{"compound": "lutetium pyrogermanate", "space_group": "C2/m, no. 12", "experimental value": "Lu2Ge2O7 (P41212): volume = 12.57 Å³/atom (diffraction)", "method": "HSE06 hybrid DFT", "average volume per atom [Å³ per atom]": 14}
{"compound": "copper selenite", "space_group": "P-1, no. 2", "experimental value": "CuSeO3 (P21/c): volume = 13.36 Å³/atom (diffraction)", "method": "r2SCAN+D3(BJ)", "remark": "not the ground state", "average volume per atom [Å³ per atom]": 14}
{"compound": "antiperovskite OPbSr3", "space_group": "Pm-3m, no. 221", "system": "(110) plane strained biaxially by -1%", "experimental value": "unstrained OPbSr3 (Pm-3m): volume = 27.32 Å³/atom (diffraction)", "method": "HISS+SOC", "average volume per atom [Å³ per atom]": 27}
{"compound": "Cu2Nb", "space_group": "Immm, no. 71", "method": "HSE06 hybrid DFT", "average volume per atom [Å³ per atom]": 14}
{"compound": "nickel monophosphide", "space_group": "Cmcm, no. 63", "experimental value": "NiP (Pbca): volume = 12.72 Å³/atom (diffraction)", "method": "HSE06 hybrid DFT", "average volume per atom [Å³ per atom]": 12}
{"compound": "CdGeNa2S4", "space_group": "I-4, no. 82", "method": "HSE06 hybrid DFT", "average volume per atom [Å³ per atom]": 25}
{"compound": "Au3In2Sc2", "space_group": "R-3m, no. 166", "method": "HSE12s", "average volume per atom [Å³ per atom]": 21}
{"compound": "In4AsP2Te", "space_group": "Cmmm", "method": "MACE-MPA-0 (machine-learned potential)", "average volume per atom [Å³ per atom]": 24}
{"compound": "As2CuPtSr2", "space_group": "P-6m2, no. 187", "method": "HSE06 hybrid DFT", "average volume per atom [Å³ per atom]": 23}
{"compound": "PdS3Si", "space_group": "C2/m, no. 12", "method": "optB88-vdW", "average volume per atom [Å³ per atom]": 21}
{"compound": "TaIrGe", "space_group": "P-62m", "method": "DFT (PBEsol)", "average volume per atom [Å³ per atom]": 15}
{"compound": "Al6As5Sb", "space_group": "Pmm2, no. 25", "method": "GFN1-xTB (tight binding)", "average volume per atom [Å³ per atom]": 22}